DFT results

Task: estimate the HSE12+SOC result for trigonal AcScSeO6 [P312, #149] (on the lattice of AcScTeO6).
Answer: calculated electronic band gap 4.19 eV

Q: What does HISS give for rhombohedral In5NP4 [R3m, #160] (-1.5% uniaxial strain along [0001])?
A: The calculated electronic band gap is 0.41 eV.

Task: estimate the HSE06+D3(BJ) result for monoclinic Bi3SbSSeTe4 [Cm, #8].
Answer: calculated electronic band gap 1.13 eV

Task: estimate the PBEsol+SOC result for Fe2Pd2Al [R-3m] (on the lattice of Fe2Co2Al).
Answer: calculated electronic band gap 0.00 eV

Q: What does SCAN+rVV10 give for Sc6O [P-31m] (at 0.5 GPa)?
A: The calculated electronic band gap is 0.00 eV.

Task: estimate the DFT-HSE06 result for monoclinic Na2H2ClF3 [Pm, #6] (+4.5% biaxial strain in the (001) plane).
Answer: calculated electronic band gap 6.27 eV

Task: estimate the HSEsol+SOC result for orthorhombic TaW2 [Cmcm, #63] (on the lattice of TaNb2).
Answer: calculated electronic band gap 0.00 eV

Task: estimate the r²SCAN+D3(BJ) result for alpha-carbon monoxide (at 0.5 GPa).
Answer: calculated electronic band gap 6.36 eV

Task: estimate the HSE12s result for cubic LuNi4Ge [F-43m, #216] (on the lattice of LuNi4Sn).
Answer: calculated electronic band gap 0.00 eV

Q: What does DFT-HSE06 give for orthorhombic InAl3P3Sb [Pmm2, #25]?
A: The calculated electronic band gap is 1.53 eV.

Task: estimate the DFT-HSE06 result for GaAl3N4 [R-3m] (-3% biaxial strain in the (0001) plane, other dimensions held).
Answer: calculated electronic band gap 4.83 eV
Measurements on Al0.75Ga0.25N (alloy, wurtzite, P63mc) find a band gap of 5.25 eV (film, 300 K, deep-UV photoluminescence).

Q: What does LAK give for Ag3SbO4 [P-43n] (-1% uniaxial strain along [110])?
A: The calculated electronic band gap is 0.00 eV.

Task: estimate the DFT-HSE06 result for monoclinic Sn2TiS6 [C2/m, #12].
Answer: calculated electronic band gap 0.86 eV

Task: estimate the DFT-PBEsol result for orthorhombic RhPt2Zn [Cmmm, #65].
Answer: calculated electronic band gap 0.00 eV

Q: What does mBEEF give for rhombohedral ordered BaGa0.5Al0.5 [R3m, #160] (+3% biaxial strain in the (0001) plane)?
A: The calculated electronic band gap is 0.00 eV.

Q: What does rVV10 give for MgThIBr5 [Cm]?
A: The calculated electronic band gap is 2.94 eV.

Task: estimate the evGW0@PBEsol result for tetragonal barium tungsten oxide.
Answer: calculated electronic band gap 7.44 eV

Task: estimate the r²SCAN+D3(BJ) result for orthorhombic BaSi2 [Pnma].
Answer: calculated electronic band gap 1.03 eV
In experiments on it, the band gap is 1.3 eV.

Task: estimate the HISS result for VW [Cmmm].
Answer: calculated electronic band gap 0.00 eV

Task: estimate the optB88-vdW result for hexagonal Mg4Cu2SnGe [P-6m2, #187].
Answer: calculated electronic band gap 0.00 eV

Q: What does DFT-HSE06 give for rhombohedral In7PAs6 [R3m, #160] (+2% uniaxial strain along [11-20])?
A: The calculated electronic band gap is 0.36 eV.

Q: What does DFT-HSE06 give for rhombohedral Al6Si5 [R-3c, #167]?
A: The calculated electronic band gap is 0.99 eV.

Q: What does DFT-HSE06 give for triclinic K2Se2P2TeS [P1, #1]?
A: The calculated electronic band gap is 2.07 eV.

Q: What does DFT-HSE06 give for rhombohedral Ga4PAs2Sb [R3m, #160]?
A: The calculated electronic band gap is 0.45 eV.

Task: estimate the DFT-HSE06 result for rhombohedral CdIn2PbO6 [R3, #146].
Answer: calculated electronic band gap 1.66 eV

Q: What does RS-DDH give for tetragonal calcium squarate (CaC4O4) [I4_1/amd, #141]?
A: The calculated electronic band gap is 7.08 eV.

Q: What does GW (G₀W₀@r²SCAN) give for tetragonal MgGa2SiN4 [I-42m, #121] (+3% biaxial strain in the (001) plane, other dimensions held)?
A: The calculated electronic band gap is 3.91 eV.

Task: estimate the DFT-HSE06 result for orthorhombic potassium monoxide (K2O) [Pnma, #62].
Answer: calculated electronic band gap 3.67 eV

Task: estimate the HISS result for stannite Cu2CdSnSe4 [I-42m].
Answer: calculated electronic band gap 1.01 eV
Experiment gives it a band gap of 0.96 eV (tetragonal).

Task: estimate the r²SCANh result for GdInO3 [R-3c].
Answer: calculated electronic band gap 4.11 eV

Q: What does DFT-HSE06 give for monoclinic SrN3Cl [P2_1/m, #11]?
A: The calculated electronic band gap is 5.59 eV.

Q: What does DFT-HSE06 give for monoclinic CaGe4O9 [C2, #5] (-1% biaxial strain in the (010) plane)?
A: The calculated electronic band gap is 5.25 eV.